Ru2MoNi [P-6m2]; DFT (PBEsol); formation energy per atom 0.1 eV/atom
hexagonal close-packed Ru, at 6 GPa; PET-OMAD-S (machine-learned potential); volume 13 Å3/atom [experiment: Ru (P63/mmc) at ambient pressure: volume 13.57 Å³/atom (diffraction)]
Ta3Ni [Pm-3m], on the lattice of Mo3Ni; DFT (PBEsol); magnetization M 0.0 Bohr magnetons per atom
Heusler TiCu2In; DFT (PBEsol); bulk elastic modulus 135 GPa
bromellite (BeO); HSE06@PBE; theoretical energy gap 9.5 eV [experiment: band gap 10.5 eV]
K2IBr [P4/mmm]; RPBE (remark: doubtful: it includes the strain energy of another functional's geometry); energy of mixing ΔE_mix (reference states: KI and KBr, both in space group Fm-3m) 12.75 meV per atom
AlB2-type VB2 [P6/mmm]; r2SCAN meta-GGA; ρλ perpendicular to the c-axis 7.954 10⁻¹⁶ Ω m²; ρλ along the c-axis 6.288 10⁻¹⁶ Ω m²
OsS2 [P42/mnm]; MACE-MPA-0 (machine-learned potential); volume 17 Å3/atom [experiment: OsS2 (Pa-3): volume 14.79 Å³/atom (diffraction)]
NaN3 [R-3m]; GW (G₀W₀@PBE); theoretical energy gap 7.4 eV
AgIr [P4/mmm]; vdW-DF-cx; density of states within about 0.4 eV of the Fermi energy 1.331 states/eV per atom; spin polarization ratio near the Fermi energy -3.09 %; maximum atom-resolved spin moment 0.201 μ_B
AlB2-type TaB2, -1.2% uniaxial strain along [11-20]; DFT (PBE); theoretical energy gap 0.0 eV [experiment: unstrained TaB2 (P6/mmm): band gap 0 eV (metallic, no gap)]
TaMoC2 [P-3m1]; DFT (PBE) (remark: without LO-TO splitting); top zone-centre optical mode 641 cm-1
rock-salt AgCl [Fm-3m]; DFT-LDA; Hill shear modulus 8.84 GPa; modulus of elasticity (Hill average) 25.46 GPa; C11 99.27 GPa; C12 55.38 GPa; C44 4.30 GPa; Poisson's ratio (Hill) 0.439 [experiment: shear modulus 8.1 GPa (rock salt, 300 K, Hill average of single-crystal constants, ultrasonic pulse), Young's modulus 20 GPa, C11 59.65 GPa (single crystal, 300 K), C12 36.2 GPa (NaCl type, single crystal, 298 K), C44 6.2 GPa (295 K), Poisson's ratio 0.415 (rock salt, 293 K, Hill average of single-crystal constants, ultrasonic pulse)]
Ni3Si [Pm-3m], +1.6% uniaxial strain along [111]; DFT (PBEsol); lattice parameter along the a axis 3.471 Å; crystallographic density Dx 8.108 g/cm³; mean distance to the closest neighbouring atom 2.438 Å; shortest bond length from Ni to its first coordination sphere 2.438 Å; longest Ni bond length in the first coordination shell 2.471 Å; mean transverse normal strain -0.370 % [experiment: unstrained Ni3Si (Pm-3m): density 7.857 g/cm³ (X-ray); unstrained Ni3Si (Pm-3m): a = 3.504 Å]
PbTe [Fm-3m], on the lattice of BaTe; DFT-LDA; Poisson's ratio (Hill) 0.074; longitudinal sound velocity vl (polycrystalline) 2.307 km s⁻¹; polycrystalline transverse sound velocity 1.564 km s⁻¹; θD^el 147.8 K [experiment: unstrained PbTe (NaCl type, Fm-3m): longitudinal speed of sound 2900 m/s, or 2.9 km/s; unstrained PbTe (phase not stated): Debye temperature 136 K (100 K); unstrained PbTe (rock salt, Fm-3m): Poisson's ratio 0.28 (ultrasonic sound velocity); unstrained PbTe (rock-salt, Fm-3m): transverse speed of sound 1.61 km/s (ultrasonic)]
Y2ScAlN4 [R-3m]; PET-OMAD-S (machine-learned potential); volume 12 Å3/atom
TaNb [Pm-3m]; DFT (PBE); bulk elastic modulus 183 GPa
Cs2SiF6 [Fm-3m]; DFT (PBE); volume 20 Å3/atom [experiment: volume 19.52 Å³/atom (diffraction)]
BPS4 [I-4]; DFT (PBEsol); low-frequency dielectric constant 8
zinc-blende BeSe; DFT (PBE); hole eff. mass (directional harmonic avg.) 0.361 m₀; Hill shear modulus 53.41 GPa; modulus of elasticity (Hill average) 129.7 GPa; C11 127.7 GPa; C12 49.67 GPa
CaZn2Sb2 [P-3m1]; optB86b-vdW; volume 25 Å3/atom [experiment: volume 25.50 Å³/atom (diffraction)]
TiMoN2 [P-6m2]; r2SCAN meta-GGA; ρλ perpendicular to the c-axis 10.14 10⁻¹⁶ Ω m²; ρλ along the c-axis 14.62 10⁻¹⁶ Ω m²
wurtzite AlN [P6_3mc], -2.25% biaxial strain in the (0001) plane; DFT-LDA; hole eff. mass (directional harmonic avg.) 0.892 m₀; strain-induced change in total energy 16.95 meV per atom; average in-plane stress (σxx + σyy)/2 (tensile > 0) -11.65 GPa
Heusler TiRu2Al; r2SCAN meta-GGA; volume 14 Å3/atom